SOGGA run on Al5PAsSb3 (Imm2), (010) surface, 8.4 Å film finished: electron affinity = 4.22 eV
DFT-HSE06 run on Hf5Ir3 (P63/mcm), Ti substituting for Hf (8-fold site), 1 in 20 finished: substitution energy E_sub = -0.23 eV
r2SCAN+rVV10 run on Hf2VSnSe8 (P2/m) (remark: not the ground state; doubtful: it includes the strain energy of another functional's geometry) finished: formation energy from the elements = -1.03 eV atom⁻¹
r2SCAN0 run on tetragonal MgCd2Zn2O5 (I-4m2, no. 119) finished: computed widest DOS gap near the Fermi level E_F = 2.902 eV, computed occupied-unoccupied gap = 2.902 eV
PET-OMat-S (machine-learned potential) run on rhombohedral CaRhSb2 (R3m, no. 160) finished: formation energy from the elements = -0.62 eV atom⁻¹
DFT-PBEsol run on rhombohedral In5N2As2Sb (R3m, no. 160), (11-20) surface plane, thickness t = 8.0 Å finished: ionization energy = 4.61 eV
PET-OMat-S+D3(BJ) (machine-learned potential) run on hexagonal KCuTe (P6_3/mmc, no. 194) finished: formation energy from the elements = -0.53 eV atom⁻¹
PET-OMat-S+D3(BJ) (machine-learned potential) run on CsAuSe3 (C2/c) finished: formation energy from the elements = -0.47 eV atom⁻¹
HISS run on orthorhombic Li2ZnGeO4 (Pmn2_1, no. 31) finished: computed E_g (direct) = 6.016 eV, directional harmonic mean hole mass ⟨1/m_h*⟩⁻¹ = 1.307 mₑ
rSCAN run on tetragonal PdSe (P4_2/mmc, no. 131), As substitutional on Se, 12.5% As doping finished: density of states N(E) averaged over approximately E_F ± 0.4 eV = 0.527 states/eV per atom
DFT-HSE06 run on tetragonal CrTi2Ge2 (P4/mbm, no. 127), Ta substitutional on Ti, 1/12 substitution finished: density of states N(E) averaged over approximately E_F ± 0.4 eV = 0.322 states/eV per atom
DFT-PBEsol run on Ni2CuSb, film, in (110) orientation,, thickness t ≈ 10 Å finished: density of states N(E) averaged over approximately E_F ± 0.2 eV = 0.611 states/eV per atom
PET-MAD-S 1.6 (machine-learned potential) run on trigonal NiCuSb2 (P-3m1, no. 164) finished: V/N = 18.2 A^3/atom [expt.: volume = 18.26 Å³/atom (diffraction)]
DFT-HSE06 run on orthorhombic Ga5P2Sb3 (Imm2, no. 44), (1 0 0) surface plane, thickness t = 8.3 Å finished: computed bandgap energy = 1.46 eV [expt.: GaP0.40Sb0.60 (alloy, zinc blende, F-43m): band gap = 1.04 eV (film, 300 K, spectroscopic ellipsometry)]
MACE-MPA-0 (machine-learned potential) run on trigonal Sr2CdO3 (P-3m1, no. 164) finished: formation energy from the elements = -2.29 eV atom⁻¹
PET-OMat-S (machine-learned potential) run on rhombohedral BaNiCu2 (R-3m, no. 166) finished: K_0 = 54 GPa
rMS-RPBEl run on orthorhombic Pt2GeSi (Pmc2_1, no. 26), neutral Pt vacancy (site 1 of 4), supercell size: 32 atoms, reference: pure elements (remark: doubtful: it includes the strain energy of another functional's geometry) finished: defect formation energy = 1.59 eV
DFT-r2SCAN run on Cu2GeSe3 (Cm), Mn substituting for Ge, 1 in 5 finished: density of states N(E) averaged over approximately E_F ± 0.4 eV = 0.274 states/eV per atom, spin polarization ratio near the Fermi energy = 22.30 %, net spin magnetic moment per cell = 3.734 Bohr magnetons, maximum atom-resolved spin moment = 4.027 Bohr magnetons
r2SCAN+rVV10 run on Pt4SSe6Te (Cm), neutral Pt vacancy (site 3 of 4), 24-atom cell finished: density of states N(E) averaged over approximately E_F ± 0.4 eV = 0.451 states/eV per atom
DFT-r2SCAN run on cubic BaCuAs (P2_13, no. 198), (0 0 1) surface plane, thickness t = 13.2 Å finished: E_surf = 0.64 J m⁻²
DFT-PBEsol run on CaAg2Ge2 (I4/mmm), neutral Ag vacancy, 25-atom cell, from the pure elements finished: defect formation energy = 0.90 eV
PET-OMat-S+D3(BJ) (machine-learned potential) run on orthorhombic BiSbSe3 (Pmn2_1, no. 31) finished: formation energy from the elements = -0.32 eV atom⁻¹
r2SCAN+D3(BJ) run on rhombohedral AlPSe3 (R3, no. 146), two-dimensional crystal, 1 ML (remark: doubtful) finished: electron affinity = 3.72 eV
DFT-PBEsol run on monoclinic Sr2GeNAs (P2_1/m, no. 11) finished: formation energy from the elements = -0.80 eV atom⁻¹
PET-MAD-S 1.6+D3(BJ) (machine-learned potential) run on monoclinic TaAt4 (C2/m, no. 12), Te substitutional on At (site 3 of 3), 1/24 substitution finished: substitution energy E_sub = 0.83 eV
DFT-HSE06 run on rhombohedral Mg2Zn3S3Te2 (R3m, no. 160) finished: computed E_g (direct) = 1.559 eV
DFT-HSE06 run on orthorhombic Ba2PtPd3Ga4 (C222, no. 21), Li substitutional on Ga (site 2 of 3), 1/12 substitution finished: substitution energy E_sub = 0.32 eV
DFT-r2SCAN run on monoclinic AuSn3Sb (P2_1/c, no. 14), (0 0 1) surface plane, thickness t = 5.9 Å finished: avg. NN distance r_NN = 2.855 Å, slab thickness between the outermost nuclei = 4.068 Å, shortest interatomic distance d_min = 2.751 Å
DFT-PBEsol run on hexagonal Pt2Sn3 (P6_3/mmc, no. 194), Cd substitutional on Sn (10-fold site), 4.17% Cd doping finished: density of states N(E) averaged over approximately E_F ± 0.4 eV = 0.331 states/eV per atom
DFT-HSE06 run on MgPt2Al (I4/mmm) finished: density of states N(E) averaged over approximately E_F ± 0.4 eV = 0.218 states/eV per atom
PET-OMat-S (machine-learned potential) run on rhombohedral CdS (R3m, no. 160), Se substitutional on S (site 3 of 3), 1/12 substitution finished: substitution energy E_sub = 0.09 eV
DFT-r2SCAN run on monoclinic MgCu2SiSSe3 (Cm, no. 8), (0 1 0) surface plane, thickness t = 11.9 Å finished: electron affinity = 3.69 eV